DFT results

Pt<sub>4</sub>Pd<sub>4</sub>Si [Cm]
functional: PET-MAD-S 1.6 (machine-learned potential)
cell volume per atom: 14.8 Å³ per atom

Al<sub>4</sub>Si [I4/m], (101) slab, thickness t = 13.5 Å
functional: LDA
remark: doubtful: it includes the strain energy of another functional's geometry
γ<sub>surf</sub>: 1.09 J m⁻²

CaCl<sub>2</sub>, (101) slab, with a thickness of about 14 Å
functional: HSE06
EA: 1.76 eV

Mo<sub>6</sub>NbTa [P4/mmm], Nb<sub>Mo</sub><sup>×</sup> (site 3 of 3), supercell size: 32 atoms
functional: r²SCAN+SOC
average DOS within approximately ±0.4 eV of the Fermi level: 0.512 states/eV per atom

SnGaMg<sub>14</sub> [P4/mmm], Ga<sub>Mg</sub><sup>×</sup> (site 4 of 5), 32-atom supercell, referenced to the pure elements
functional: r2SCAN
formation energy E<sub>f</sub>: -0.12 eV

In<sub>2</sub>La<sub>6</sub>Sb, (10-10) slab, about 8 Å thick, orientation given in the ordered crystal's axes, with zinc in place of the outermost indium
functional: AM05
work function Φ: 1.86 eV

Cu<sub>4</sub>Ni<sub>4</sub>Pd [I4/mmm], (001) slab, thickness t = 7.1 Å
functional: r2SCAN
calculated energy gap: 0.00 eV

PdPt<sub>2</sub>Ca<sub>4</sub> [R-3m]
functional: PBEsol
lowest ω<sub>opt</sub>(Γ) (< 0 if imaginary): 60.55 1/cm

SnSrP<sub>2</sub>O<sub>8</sub> [P-3], Vac<sub>O</sub><sup>×</sup> (2-fold site), 36-atom supercell, referenced to the pure elements
functional: HSE06
remark: doubtful: it includes the strain energy of another functional's geometry
formation energy E<sub>f</sub>: 3.86 eV

Co<sub>3</sub>Ti<sub>5</sub> [P6<sub>3</sub>/mcm], O<sub>i</sub><sup>×</sup>, 32-atom cell, Ti-rich growth conditions
functional: HSE06
remark: doubtful: it includes the strain energy of another functional's geometry
formation energy E<sub>f</sub>: -5.69 eV

Al<sub>5</sub>Co<sub>4</sub>V [P4/mmm]
functional: MS-B86bl
average DOS within approximately ±0.4 eV of the Fermi level: 0.459 states/eV per atom

Pd6S [P-31c], Sn substituting for Pd, 1 in 36
functional: r2SCAN
energy of substitution: -0.85 eV

AlGa<sub>4</sub>As<sub>5</sub> [Cm], (010) slab, thickness t = 4.0 Å
functional: LDA
ionisation energy: 5.42 eV

β-MoMgO<sub>4</sub>, Hf<sub>Mo</sub> (site 1 of 2), on 1 of 4 sublattice sites
functional: HSE06
remark: doubtful: it includes the strain energy of another functional's geometry
energy of substitution: 1.31 eV

MgCa<sub>4</sub>Te<sub>5</sub> [R-3m], (11-20) slab, thickness t = 6.6 Å
functional: PET-MAD-S 1.6 (machine-learned potential)
γ<sub>surf</sub>: 0.72 J m⁻²

Ba3MgAg2 [P4/mmm], neutral Ag vacancy, 24-atom cell, from the pure elements
functional: PBEsol
formation energy E<sub>f</sub>: 0.52 eV

BeMg<sub>3</sub>C<sub>4</sub>N<sub>8</sub> [I222]
functional: r2SCAN
cell volume per atom: 12.6 Å³ per atom

Cr<sub>2</sub>Ca<sub>2</sub>O<sub>5</sub> [Cm]
functional: HSE06
remark: not the ground state
a-axis length: 7.698 Å
unit-cell parameter b: 14.89 Å
length of lattice vector c: 5.356 Å

PdCo<sub>2</sub>Sc<sub>3</sub> [P4/mmm], (110) slab, thickness t = 8.9 Å
functional: HSE06
calculated energy gap: 0.00 eV

Al<sub>5</sub>P<sub>2</sub>As<sub>2</sub>Sb [Cm], (010) slab, thickness t = 6.0 Å
functional: optB86b-vdW
ionisation energy: 5.48 eV

Co<sub>2</sub>Cu<sub>4</sub>SiGeO<sub>10</sub> [Cm]
functional: r2SCAN
remark: doubtful
net spin moment: 0.56 μ_B/atom

Al<sub>2</sub>MgGeN<sub>4</sub> [Pm]
functional: r2SCAN
a-axis length: 5.070 Å
unit-cell parameter b: 3.131 Å
length of lattice vector c: 5.572 Å

cubic perovskite NbBaO<sub>3</sub>
functional: r2SCAN
cell volume per atom: 13.8 Å³ per atom
measured: volume = 13.18 Å³/atom (diffraction)

MgGaSnN3 [Cc], neutral Ga vacancy, 36-atom cell, from the pure elements
functional: r2SCAN
formation energy E<sub>f</sub>: 7.61 eV